Computed values

Task: estimate the G0W0@r2SCAN result for KCaBi (P4/nmm) (start: r²SCAN).
Answer: minimum direct G0W0 band gap (r2SCAN starting point) 2.05 eV and difference between the direct and fundamental band gaps (G0W0 from r2SCAN) 0.14 eV

Task: estimate the G0W0@r2SCAN result for lithium magnesium nitride (P42/mmc) (start: r²SCAN).
Answer: minimum direct G0W0 band gap (r2SCAN starting point) 4.19 eV and difference between the direct and fundamental band gaps (G0W0 from r2SCAN) 0.02 eV
Experiment gives LiMgN (alloy, Fm-3m) a band gap of 3.3 eV.

Task: estimate the G0W0@r2SCAN result for SrCa2H4Te (P4/mmm) (start: r²SCAN).
Answer: minimum direct G0W0 band gap (r2SCAN starting point) 3.10 eV and difference between the direct and fundamental band gaps (G0W0 from r2SCAN) 1.24 eV

Task: estimate the G0W0@r2SCAN result for lutetium oxysulfide (P63/mmc).
Answer: minimum direct G0W0 band gap (r2SCAN starting point) 4.61 eV and difference between the direct and fundamental band gaps (G0W0 from r2SCAN) 0.00 eV
As measured, Lu2O2S (P-3m1) has a band gap of 4.48 eV (powder, diffuse reflectance).